Calculated properties

According to HSE06 hybrid DFT, InAl3P2Sb2 (Cm) has a lattice constant a of 13.75 Å, a lattice constant b of 4.190 Å, a lattice constant c of 7.258 Å, a density of 4.040 g/cm³, a mean distance to the nearest neighbour of 2.467 Å and a β of the conventional cell of 99.77 °.

According to r2SCAN meta-GGA, GaAl2B2Sb5 (R3m) has a lattice constant a of 4.101 Å, a lattice constant c of 50.87 Å, a density of 5.069 g/cm³, a mean distance to the nearest neighbour of 2.450 Å, a shortest distance from Ga to its first shell of neighbours of 2.570 Å and a longest distance from Ga to its first shell of neighbours of 2.622 Å.

At the r2SCAN meta-GGA level, orthorhombic Ga₃Al₂P₃Sb₂ (Imm2, no. 44) (-2% (001) biaxial strain) shows a lattice constant a of 3.973 Å, a lattice constant b of 19.94 Å, a lattice constant c of 5.797 Å, a density of 4.336 g/cm³, a mean distance to the nearest neighbour of 2.403 Å and a shortest distance from Sb to its first shell of neighbours of 2.571 Å.

At the r²SCAN+rVV10 level, rhombohedral ScSnSbTe₄ (R3m, no. 160) shows a lattice constant a of 4.270 Å, a lattice constant c of 41.66 Å, a density of 6.026 g/cm³ and a mean distance to the nearest neighbour of 2.979 Å.

At the r2SCAN meta-GGA level, tetragonal ZrRh₂Li (P4/mmm, no. 123) shows a lattice constant a of 4.164 Å, a lattice constant c of 3.449 Å, a density of 8.441 g/cm³, a mean distance to the nearest neighbour of 2.703 Å, a shortest distance from Zr to its first shell of neighbours of 2.703 Å and a longest distance from Zr to its first shell of neighbours of 2.944 Å.

According to r2SCAN meta-GGA, orthorhombic B₂NP (Pmc2₁, no. 26) (-2.4% (100) biaxial strain) has a lattice constant a of 2.905 Å, a lattice constant b of 4.910 Å, a lattice constant c of 4.669 Å, a density of 3.322 g/cm³, a mean distance to the nearest neighbour of 1.678 Å and a shortest distance from B to its first shell of neighbours of 1.575 Å.

According to r2SCAN meta-GGA, TiP-type molybdenum monocarbide (pressure: 12 GPa) has a lattice constant a of 2.878 Å, a lattice constant c of 11.25 Å, a density of 8.882 g/cm³, a mean distance to the nearest neighbour of 2.171 Å, a shortest distance from C to its first shell of neighbours of 2.164 Å and a longest distance from C to its first shell of neighbours of 2.190 Å. As measured, MoC (phase not stated) at ambient pressure has a density of 8.88 g/cm³ (X-ray). As measured, MoC (γ', TiP type, P63/mmc) at ambient pressure has a = 2.932, c = 10.97 Å (probably stabilised by oxygen or other impurities).

At the r2SCAN meta-GGA level, Gd2S3-type yttrium(III) oxide shows a lattice constant a of 5.975 Å, a lattice constant b of 3.315 Å, a lattice constant c of 12.93 Å, a density of 5.859 g/cm³ and a mean distance to the nearest neighbour of 2.265 Å. Experimentally, Y2O3 (Ia-3) has a density of 5.01 g/cm³ (298 K).

According to r²SCAN+rVV10, monoclinic PdSiS₃ (C2/m, no. 12) (under uniaxial strain of -0.75% in the [010] direction) has a lattice constant a of 14.02 Å, a lattice constant b of 3.377 Å, a lattice constant c of 9.118 Å, a density of 3.707 g/cm³, a mean distance to the nearest neighbour of 2.178 Å and a shortest distance from Si to its first shell of neighbours of 2.135 Å.

At the r2SCAN meta-GGA level, rhombohedral In₅As₄Sb (R3m, no. 160) (pressure: 1.5 GPa) shows a lattice constant a of 4.346 Å, a lattice constant c of 53.27 Å, a density of 5.691 g/cm³, a mean distance to the nearest neighbour of 2.638 Å, a shortest distance from As to its first shell of neighbours of 2.613 Å and a longest distance from As to its first shell of neighbours of 2.646 Å.

At the r2SCAN meta-GGA level, CaNb2Ir2 (I4/mmm) shows a lattice constant a of 4.459 Å, a lattice constant c of 10.36 Å, a density of 9.842 g/cm³ and a mean distance to the nearest neighbour of 2.744 Å.

At the r2SCAN meta-GGA level, orthorhombic CsRbNa₂Ti₂O₆ (Amm2, no. 38) (under uniaxial strain of +1.2% in the [100] direction) shows a lattice constant a of 5.655 Å, a lattice constant b of 5.946 Å, a lattice constant c of 11.01 Å, a density of 4.091 g/cm³, a mean distance to the nearest neighbour of 2.118 Å and a shortest distance from Cs to its first shell of neighbours of 2.902 Å.

According to r2SCAN meta-GGA, tetragonal Al₅P₂AsN₂ (I4̄m2, no. 119) (pressure: 3 GPa) has a lattice constant a of 3.606 Å, a lattice constant c of 24.12 Å, a density of 3.176 g/cm³, a mean distance to the nearest neighbour of 2.144 Å, a shortest distance from Al to its first shell of neighbours of 1.956 Å and a longest distance from Al to its first shell of neighbours of 2.361 Å.

At the r2SCAN meta-GGA level, B20 RuGe (under uniaxial strain of -1% in the [111] direction) shows a lattice constant a of 4.848 Å, a density of 10.13 g/cm³, a mean distance to the nearest neighbour of 2.449 Å, a shortest distance from Ru to its first shell of neighbours of 2.437 Å, a longest distance from Ru to its first shell of neighbours of 2.980 Å and a mean transverse strain of 0.231 %. Experiment gives unstrained RuGe (FeSi type, P213) a = 4.846 Å (x-ray diffraction).

According to HSE06+D3, trigonal AlAsSiSe (P3m1, no. 156) has a lattice constant a of 3.705 Å, a lattice constant c of 8.153 Å, a density of 3.579 g/cm³, a mean distance to the nearest neighbour of 2.406 Å and a mean distance from Se to its 3 nearest neighbours of 2.420 Å.

At the r2SCAN meta-GGA level, monoclinic CdZn₅S₄Te₂ (Cm, no. 8) shows a lattice constant a of 14.99 Å, a lattice constant b of 4.046 Å, a lattice constant c of 9.605 Å, a density of 4.877 g/cm³, a mean distance to the nearest neighbour of 2.410 Å and a β of the conventional cell of 105.9 °.

At the r2SCAN meta-GGA level, rhombohedral Pb₃SnS₄ (R3̄m, no. 166) (-1.2% (0001) biaxial strain) shows a lattice constant a of 4.146 Å, a lattice constant c of 41.63 Å, a density of 6.983 g/cm³, a mean distance to the nearest neighbour of 2.946 Å, a shortest distance from S to its first shell of neighbours of 2.908 Å and a longest distance from S to its first shell of neighbours of 2.978 Å.

At the r2SCAN meta-GGA level, CrB-type ScSi (Cmcm) shows a lattice constant a of 3.994 Å, a lattice constant b of 9.894 Å, a lattice constant c of 3.660 Å, a density of 3.354 g/cm³, a mean distance to the nearest neighbour of 2.599 Å and a shortest distance from Sc to its first shell of neighbours of 2.770 Å. Measurements on it find a = 3.988, b = 9.882, c = 3.659 Å (powder, experimental cell quoted from ICSD 42946, on the paper's own axes) and a density of 3.36 g/cm³ (CrB type).

According to r2SCAN meta-GGA, MgTe2 (Pnnm) has a lattice constant a of 5.803 Å, a lattice constant b of 7.100 Å, a lattice constant c of 4.436 Å, a density of 5.079 g/cm³ and a mean distance to the nearest neighbour of 2.826 Å.

At the HSE06 hybrid DFT level, monoclinic Pb₂Sn₂HgS₅ (Cm, no. 8) shows a lattice constant a of 7.364 Å, a lattice constant b of 4.208 Å, a lattice constant c of 16.80 Å, a density of 6.463 g/cm³, a mean distance to the nearest neighbour of 2.641 Å and a β of the conventional cell of 91.60 °.

At the r2SCAN meta-GGA level, tetragonal Ta₅W (P4/mmm, no. 123) shows a lattice constant a of 3.271 Å, a lattice constant c of 9.890 Å, a density of 17.08 g/cm³ and a mean distance to the nearest neighbour of 2.820 Å.

According to r2SCAN meta-GGA, rhombohedral Cd₄ZnS₄Se (R3m, no. 160) (+1.2% (0001) biaxial strain) has a lattice constant a of 4.172 Å, a lattice constant c of 50.12 Å, a density of 4.762 g/cm³, a mean distance to the nearest neighbour of 2.500 Å, a shortest distance from Zn to its first shell of neighbours of 2.332 Å and a longest distance from Zn to its first shell of neighbours of 2.519 Å.

At the r2SCAN meta-GGA level, rhombohedral CdGa₄Sb₄Se (R3m, no. 160) shows a lattice constant a of 4.335 Å, a lattice constant c of 53.20 Å, a density of 5.508 g/cm³ and a mean distance to the nearest neighbour of 2.616 Å.

According to HSE06 hybrid DFT, Cu2SiS3 (Cmc21) has a lattice constant a of 11.01 Å, a lattice constant b of 6.424 Å, a lattice constant c of 6.058 Å, a density of 3.896 g/cm³, a mean distance to the nearest neighbour of 2.175 Å and a shortest distance from Si to its first shell of neighbours of 2.089 Å. In the lab, it shows a = 3.684, c = 6.004 Å (high-temperature form, 298 K, on the paper's own axes) and a density of 3.81 g/cm³ (high-temperature form).